DFT results

Compound, Space group, System, Functional, Remark, Result, expt.
Hg4Zn4S7Se, "P3m1, No. 156", -, optB88-vdW, doubtful: it includes the strain energy of another functional's geometry, energy of formation -0.53 eV per atom, -
Ga5AlN4P2, Cm, +1% biaxial strain in the (001) plane, MACE-MPA-0 (machine-learned potential), -, volume 14.4 Å³ per atom, -
κ-Fe3AlC, "Pm-3m, No. 221", -, r²SCAN, doubtful, longitudinal speed of sound in a polycrystal 6.849 km/s; transverse speed of sound in a polycrystal 3.777 km/s; elastic Debye temperature 564.9 K, -
Ni4AgCuSn2, "P4/mmm, No. 123", -, GGA-PBEsol, -, volume 13.5 Å³ per atom, -
W2MoSi6, "C222, No. 21", "(001) biaxial strain, ε = +1%", GGA-PBE, -, lowest optical phonon at the zone centre (negative if imaginary) 149.8 cm⁻¹, -
GdNi5, "P6/mmm, No. 191", [11-20] axis strained uniaxially by -1.5%, GGA-PBEsol, -, lattice constant a 4.829 Å; lattice constant c 3.913 Å; density 9.574 g/cm³; mean distance to the nearest neighbour 2.452 Å; shortest distance from Ni to its first shell of neighbours 2.376 Å; longest distance from Ni to its first shell of neighbours 2.414 Å, "unstrained GdNi5 (CaCu5 type, P6/mmm): density = 9.07 g/cm³ (X-ray density from lattice constants); unstrained GdNi5 (CaZn5 type, P6/mmm): a = 4.913, c = 3.964 Å (X-ray diffraction)"
orthorhombic barium titanate, -, -, GGA-PBEsol, -, calculated band gap 2.10 eV, BaTiO3 (P4mm): band gap = 3.25 eV
Ga2Al2SbAs3, "R3m, No. 160", -, GGA-PBEsol, -, lattice constant a 8.191 Å; lattice constant c 20.06 Å; density 4.615 g/cm³; mean distance to the nearest neighbour 2.492 Å; shortest distance from Ga to its first shell of neighbours 2.480 Å; longest distance from Ga to its first shell of neighbours 2.590 Å, -
Pt6Au5Zn, P-6m2, -, PW91, -, density of states within about 0.4 eV of the Fermi level 0.511 states/eV per atom, -
Ti3Hg, "Pm-3m, No. 221", -, PET-OMat-S (machine-learned potential), -, volume 17.7 Å³ per atom, volume = 18.07 Å³/atom (diffraction)
K2CaH2Cl2, "P4/mmm, No. 123", same cell size and shape as K2CaH2Br2, DFT-LDA, -, calculated band gap 3.19 eV, -
InAlO3, R3c, "+1% biaxial strain in the (10-10) plane, other dimensions held", DFT-LDA, -, mean electron mass 0.27 electron masses, -
Mn3SnN, "P-4m2, No. 115", -, r²SCAN, -, density of states within about 0.4 eV of the Fermi level 0.707 states/eV per atom; largest spin moment on one atom 3.256 μB, "Mn3SnN (Pm-3m): ordered moment = 2.5 μB (powder, for Mn, 250 K, neutron diffraction)"
TaPtSe4, P2/m, -, rVV10, -, mean distance from the Ta site to its 6 nearest neighbours 2.631 Å, -
WN, P63mc, -, LDA (VWN), -, density of states within about 0.2 eV of the Fermi level 0.698 states/eV per atom; mean Fermi velocity 3.584 10⁵ m/s, -
Cs3BrI2, C2/m, at 6 GPa, PET-OMAD-S (machine-learned potential), -, volume 33.9 Å³ per atom, -
mercury thiogallate, "P-42m, No. 111", -, r²SCAN, doubtful, hole mass (harmonic mean over directions) 0.862 m_e, -
GdBi2O4I, P4/mmm, at 2 GPa, GGA-PBEsol, -, lattice constant a 3.898 Å; lattice constant c 9.332 Å; density 8.970 g/cm³; mean distance to the nearest neighbour 2.415 Å; shortest distance from Gd to its first shell of neighbours 2.392 Å; longest distance from Gd to its first shell of neighbours 2.392 Å, "GdBi2O4I (P4/mmm) at ambient pressure: a = 3.926, c = 9.578 Å (powder, diffraction)"
ordered PtS1.5Se0.5, "P3m1, No. 156", -, optB88-vdW, doubtful: it includes the strain energy of another functional's geometry, energy of formation -0.44 eV per atom, -
antiperovskite Ca3PbO, Pm-3m, "+2% uniaxial strain along [110], other dimensions held", AM05, -, "energy relative to the unstrained cell 3.265 meV/atom; uniaxial stress, positive in tension 2.284 GPa", -
Fe2Co3PdNi2, "Pmm2, No. 25", -, GGA-PBE, -, net moment 1.51 μB per atom, -
stishovite (silica), "P4_2/mnm, No. 136", shear strain of +1.2% between the [001] and [100] directions, GW (G0W0@PBE), -, calculated smallest direct gap 7.546 eV, "unstrained SiO2 (P42/mnm): optical gap = 8.75 eV (single crystal, 290 K, optical absorption threshold)"
cubic BaMoO3, -, -, r2SCAN+rVV10, -, density of states within about 0.2 eV of the Fermi level 0.374 states/eV per atom, -
KBiSn2O6, "P4/mmm, No. 123", -, HSE03, -, calculated band gap 3.13 eV, -